DFT results

| Crystal | Symmetry | System | Functional | Result | experiment |
|---|---|---|---|---|---|
| Ag4 Mg1 | I4/m | compare: elements | RPBE | RPBE equilibrium volume 18.75 A^3/atom; RPBE enthalpy of formation ΔH_f at 0 K -0.126 eV atom⁻¹ | - |
| calcium metal | P6₃/mmc | - | linear response in PBEsol | electron-phonon coupling strength 0.16 | - |
| KLiHgS2 | P3m1 | - | r2SCAN+rVV10 | net spin moment 0.00 Bohr magnetons per atom | - |
| Na2CaSiO4 | P213 | - | r²SCAN | optical dielectric constant 2.68; lowest optic-mode frequency ω_opt,min -79 1/cm; ω_max(Γ) with LO–TO splitting 1041 1/cm | - |
| Ca3Cd2 | P4/mbm | - | r2SCAN, for the best-conducting or the mean polarisation | energy of the first plasmon for the polarisation of highest conductivity or averaged over polarisations 8.65 eV | - |
| potassium calcium trichloride | Pm3̄m | - | r2SCAN+rVV10 | density 2.05 g/cm3; decomposition energy (negative if stable) 67 meV atom⁻¹; crystal binding energy relative to isolated atoms 3.98 eV atom⁻¹ | KCaCl3 (chlorocalcite, Pnma): density = 2.155 g/cm³ (X-ray cell) |
| Ne1 Te2 | Pmmm | - | optB86b-vdW | net spin moment 0.00 Bohr magnetons per atom | - |
| Br3 H2 N1 Zn2 | Pc | - | r2SCAN+rVV10 | net spin moment 0.00 Bohr magnetons per atom | - |
| Cs1 N4 Ta1 W1 | P31c | - | r²SCAN | net spin moment 0.00 Bohr magnetons per atom | - |
| MgMoO4 | P2/c | - | r2SCAN+rVV10 | volume per atom 12.1 A^3/atom | MgMoO4 (C2/m): volume = 13.23 Å³/atom (293 K, diffraction) |
| H6 Mg2 Os1 | R3̄ | - | r²SCAN | decomposition energy (negative if stable) -122 meV atom⁻¹ | - |
| Pd2 Se3 Tl1 | P3̄m1 | - | r²SCAN | density 7.66 g/cm3; decomposition energy (negative if stable) -47 meV atom⁻¹; crystal binding energy relative to isolated atoms 3.43 eV atom⁻¹ | - |
| Sb2O3 | Pnma | - | HSE06 | volume per atom 19.9 A^3/atom | Sb2O3 (Fd-3m): volume = 17.10 Å³/atom (diffraction) |
| Au3 Ta1 Te4 | P4̄3m | temperature: 300, bands: hse06, doping: 19 | Boltzmann transport at a constant relaxation time (r2SCAN's bands fitted to HSE06's, with spin-orbit coupling) | thermopower at n = 10¹⁹ cm⁻³ and T = 300 K within the constant scattering time approximation -539 μV/K; electron conductivity effective mass at 300 K and a carrier concentration of 10¹⁹ cm⁻³ 2.64 m0; n-type complexity factor N_v*K* at 300 K and n = 10¹⁹ cm⁻³ 4.0; doping-optimized n-type power factor at 300 K for a 10 fs scattering time 23.1 μW/(cm K²); doping-optimised n-type power factor along the most favourable axis at 300 K for a 10 fs scattering time 23.1 μW/(cm K²); ratio of the maximum n-type power factor along the best axis to the worst-axis power factor at the same carrier concentration and 300 K 1.0 | - |
| Ca1 Cd1 N1 | P4/nmm | - | PBE | net spin moment 0.00 Bohr magnetons per atom | - |
| Cs2 Pt1 Te2 | Immm | - | DD-r2SCANH with spin-orbit coupling | theoretical E_gap 2.07 eV | - |
| Na3 Pt2 Ti1 | P4/mmm | - | r²SCAN | spectral width of the hyperbolic region 0.00 eV; CIELAB chroma 8; lightness in CIE L*a*b* colour space 78; red–green coordinate a* -2; b* component in CIE L*a*b* color space 7; smallest eigenvalue of the plasma frequency tensor 3.59 eV | - |
| Cu2 Pd2 Sn1 Zn3 | R3̄m | wavelength: 800, thickness: 10 | PBEsol, from the optical spectrum | plasma frequency of the conduction electrons 8.07 eV | - |
| strontium trisulfide | P4̄2₁m | - | HSE06 | volume per atom 22.5 A^3/atom | - |
| H3 K3 O1 | Cm | - | rev-vdW-DF2 | theoretical E_gap 3.85 eV | - |
| Ga3 Ge1 N2 Sr4 | Pm | - | r2SCAN+rVV10, from the Fermi surface | mean plasma frequency 2.49 eV | - |
| rhombohedral caesium lead fluoride | - | - | HSE06 | optical dielectric constant 2.62; lowest optic-mode frequency ω_opt,min 50 1/cm; highest phonon frequency 401 1/cm | - |
| Cl2 Co1 Se1 Te1 | Cm | - | r2SCAN+rVV10 | net spin moment 0.10 Bohr magnetons per atom | - |
| Al5 Fe1 Sc1 | P4/mmm | - | r²SCAN | spin polarization of the current (negative for minority spin) 0.0 %; lowest plasma frequency ω_p along any direction 2.46 eV; maximum directional plasma frequency ω_p,max 2.78 eV; bulk resistivity times mean free path, ρ_0λ 29.2 10⁻¹⁶ Ω m²; ρλ along the best axis 24.3 10⁻¹⁶ Ω m²; highest ρλ among the transport axes 32.4 10⁻¹⁶ Ω m² | - |
| Cd1 In1 La6 | Fm3̄m | - | r²SCAN | net spin moment 0.00 Bohr magnetons per atom | - |
| MgRh4Ir4 | P-3m1 | - | r²SCAN | heat of formation -0.15 eV atom⁻¹ | - |
| Cu4 Se4 Ti1 | P4̄3m | - | r²SCAN | net spin moment 0.00 Bohr magnetons per atom | - |
| Ca5Hf2Ta2N8 | P-3m1 | - | r2SCAN+rVV10 | spectral width of the hyperbolic region 0.00 eV; CIELAB chroma 17; lightness in CIE L*a*b* colour space 48; red–green coordinate a* 5; b* component in CIE L*a*b* color space -16; smallest eigenvalue of the plasma frequency tensor 1.05 eV | - |
| Hg1 K1 Pd3 Se2 | R3̄m | - | r²SCAN | volume per atom 24.6 A^3/atom | - |
| Li1 Si4 Ti4 | Immm | - | r²SCAN | density 3.73 g/cm3; decomposition energy (negative if stable) 189 meV atom⁻¹; crystal binding energy relative to isolated atoms 4.86 eV atom⁻¹; DOS(E_F) 0.49 per eV per atom | - |
| anti-NiAs-type rhodium monoboride | - | - | r²SCAN | volume per atom 10.1 A^3/atom | - |
| KHoTi2O6 | Cmmm | - | r²SCAN | optical dielectric constant 5.67; min. optical phonon freq. (Γ point) -88 1/cm; ω_max(Γ) with LO–TO splitting 840 1/cm | - |